Compound & Symmetry & Case & Functional & Remark & Result & measured \\
\hline
orthorhombic Al$_{2}$CaTe$_{2}$Se$_{2}$ & Pnc2, #30 & - & LDA & doubtful: it includes the strain energy of another functional's geometry & energy of formation -0.95 eV per atom & - \\
NiAs-type NbS & - & (10$\bar{1}$0) biaxial strain, ε = +3% & AM05 & - & lowest optical phonon at the zone centre (negative if imaginary) 124.3 cm⁻¹ & - \\
CdHg3Zn4Se8 & P3m1 & - & GGA-PBEsol & - & elastic constant C44 17.07 GPa; Poisson's ratio (Hill average) 0.347; longitudinal speed of sound in a polycrystal 3.531 km/s; transverse speed of sound in a polycrystal 1.710 km/s; elastic Debye temperature 194.6 K & - \\
Hf2CrMn3 & R-3m & +1.5% uniaxial strain along [1-100] & r2SCAN+rVV10 & doubtful & net moment 0.59 μB per atom & - \\
HfSeS & P2/m & - & r2SCAN+D3(BJ) & doubtful: two programs disagree under rVV10 & mean lattice thermal conductivity at 300 K 8.799 W/(m K); mean lattice thermal conductivity at 300 K with a single isotope of each element 8.870 W/(m K) & - \\
scheelite-type LuVO4 & I41/a & +1.2% biaxial strain in the (110) plane & r²SCAN & - & lattice constant c 11.12 Å; density 7.001 g/cm³; mean distance to the nearest neighbour 1.819 Å; shortest distance from V to its first shell of neighbours 1.720 Å; longest distance from V to its first shell of neighbours 1.732 Å; strain normal to the (110) plane -1.073 % & unstrained LuVO4 (zircon type, I41/amd): density = 6.23 g/cm³ \\
Ba2AuP & Fm-3m & - & SCAN & - & mean electron mass 0.17 electron masses & - \\
tetragonal CoIr$_{4}$ & I4/m, #87 & - & PBEsol+SOC & - & net moment 0.31 μB per atom & - \\
triclinic InScCs$_{2}$I$_{4}$Br$_{2}$ & P$\bar{1}$, #2 & - & SevenNet-l3i5 (machine-learned potential) & - & lowest optical phonon at the zone centre (negative if imaginary) 11.60 cm⁻¹ & - \\
monoclinic Hg$_{2}$Cd$_{4}$Se$_{2}$TeS$_{3}$ & C2, #5 & under 2 GPa & PET-MAD-S 1.6 (machine-learned potential) & without LO-TO splitting & top optical phonon 280 cm⁻¹ & - \\
monoclinic Sc$_{2}$CaSrN$_{2}$O$_{2}$ & Pm, #6 & - & r²SCAN & - & energy of formation -2.37 eV per atom & - \\
rhombohedral PdZnLa$_{2}$O$_{6}$ & R$\bar{3}$, #148 & - & G0W0+BSE & doubtful & binding energy of the lowest direct exciton 0.735 eV; refractive index at 589 nm with excitons 2.473 & - \\
tetragonal AgWHf$_{2}$ & P4/mmm, #123 & - & GGA-PBEsol & - & bulk modulus 146 GPa & - \\
MoRu2Ni & P-6m2 & at 4.5 GPa & WC & - & volume 13.1 Å³ per atom & - \\
orthorhombic AuPdAgZr & Pmmm, #47 & - & r2SCAN+SOC & - & density of states within about 0.2 eV of the Fermi level 0.666 states/eV per atom; mean Fermi velocity 4.475 10⁵ m/s & - \\
orthorhombic In$_{3}$BP$_{3}$As & Amm2, #38 & - & LDA & - & volume 21.7 Å³ per atom & - \\
monoclinic GaIn$_{3}$SeS$_{3}$ & Pm, #6 & -3% biaxial strain parallel to (001), zero out-of-plane strain & GGA-PBEsol & doubtful: it relaxed to a cell whose proportions differ from the given one's by over 8%; without LO-TO splitting & top optical phonon 332 cm⁻¹ & - \\
tetragonal Fe$_{2}$BaPAs & I4mm, #107 & -1.5% axial strain in the [100] direction & PBEsol+DMFT & - & calculated band gap 0.00 eV & - \\
hexagonal HfK$_{2}$H$_{6}$ & P$\bar{6}$2m, #189 & - & PET-MAD-S 1.6 (machine-learned potential) & - & shear modulus (Hill average) 27.77 GPa; Young's modulus (Hill average) 67.88 GPa; elastic constant C11 73.48 GPa; elastic constant C12 25.07 GPa; elastic constant C13 12.88 GPa; elastic constant C33 122.5 GPa & - \\
tetragonal WHfSc$_{2}$O & P4/mmm, #123 & - & AM05 & - & volume 16.1 Å³ per atom & - \\
BaSrSbI & R3m & - & optB88-vdW & - & energy of formation -1.61 eV per atom & - \\
monoclinic InScTe$_{2}$ & Cm, #8 & - & TM & - & density of states within about 0.4 eV of the Fermi level 0.258 states/eV per atom & - \\
defect chalcopyrite Ga$_{2}$MnSe$_{4}$ & - & (001) biaxial strain, ε = -3.6% & HSE06 & - & volume 24.7 Å³ per atom & unstrained Ga2MnSe4 (I-4): volume = 24.76 Å³/atom (diffraction) \\
tetragonal PdKRb$_{2}$F$_{6}$ & I4/m, #87 & - & PET-MAD-S 1.6 (machine-learned potential) & - & volume 17.9 Å³ per atom & - \\